First-principles data

Task: estimate the r2SCAN meta-GGA result for trigonal Sn₅SiGe₆ (space group P31m, #157) (+1.5% shear strain between [1-100] and [11-20]).
Answer: theoretical energy gap 0.00 eV

Task: estimate the HSE06@PBE result for orthorhombic Li₅PS₄Cl₂ (space group Amm2, #38) (+1% biaxial strain in the (001) plane).
Answer: theoretical energy gap 3.94 eV

Q: What does DFT (PBEsol) give for orthorhombic Pb₂ZrTiO₆ (space group Amm2, #38) (+1.5% biaxial strain in the (001) plane)?
A: The theoretical energy gap is 2.68 eV.

Q: What does PBE+D3(BJ) give for orthorhombic CdSn₂ZnO₄ (space group Pmm2, #25)?
A: The theoretical energy gap is 1.23 eV.

Experiment gives unstrained BaZrO3 (perovskite, Pm-3m) a band gap of 5.0 eV (powder, optical spectroscopy).
Q: What does PBE0@PBE give for cubic BaZrO3 (space group Pm-3m) (+2.4% uniaxial strain along [111])?
A: The theoretical energy gap is 5.65 eV.

Experiment gives unstrained MoN (hexagonal, ordered, P63mc) a band gap of 0 eV (a metal, no gap).
Task: estimate the DFT (PBE) result for δ-MoN (space group P6₃mc, #186) (+0.75% biaxial strain in the (0001) plane).
Answer: theoretical energy gap 0.00 eV

Q: What does WC give for tetragonal NbCo₂Pt (space group P4/mmm, #123) (on the lattice of NbCo2Ni)?
A: The theoretical energy gap is 0.00 eV.

Task: estimate the MS2 result for rhombohedral MgCdSn₂O₆ (space group R3, #146) (at 8 GPa).
Answer: theoretical energy gap 2.07 eV

Task: estimate the HSE06@PBE result for GeSiO4 (space group P21) (+3% uniaxial strain along [100]).
Answer: theoretical energy gap 6.08 eV

Task: estimate the HSEsol result for Ba2Ge2S3Se3 (space group C2/m).
Answer: theoretical energy gap 0.00 eV

When unstrained AlCu (body-centered orthorhombic) is measured, the band gap is 0 eV (metallic, no gap).
Q: What does DFT-LDA give for rhombohedral AlCu (space group R-3m, #166) (+1% biaxial strain in the (10-10) plane)?
A: The theoretical energy gap is 0.00 eV.

Q: What does HSE06 hybrid DFT give for Mn2PI (space group Cm) (-3% uniaxial strain along [100])?
A: The theoretical energy gap is 1.96 eV.